Simulation summary

With optB88-vdW, we obtain for hedenbergite (CaFeSi2O6) an a of 9.973 Å, a b-axis lattice constant of 8.890 Å, a c-axis lattice parameter of 5.211 Å and an angle between the a and c axes of 103.56 degrees. Experimentally, it has a = 9.845, b = 9.029, c = 5.245 Å (single crystal, 298 K, single-crystal X-ray diffraction, on the paper's own axes).
Calculations on body-centered orthorhombic beryllium hydride with BLYP yield an elastic constant C33 of 80.8 GPa, an elastic constant C44 of 30.9 GPa and an elastic constant C66 of 18.0 GPa.
With PBE+U, we obtain for cubic cobalt monoxide in No. 225 a highest Γ phonon frequency (with NAC) of 520 cm^-1. In the lab, CoO (Fm-3m) shows a zone-centre LO phonon of 542 cm⁻¹ (NaCl structure).
Calculations on silver orthovanadate (Ag3VO4) in No. 15 with r2SCANh yield a calculated energy gap of 1.94 eV.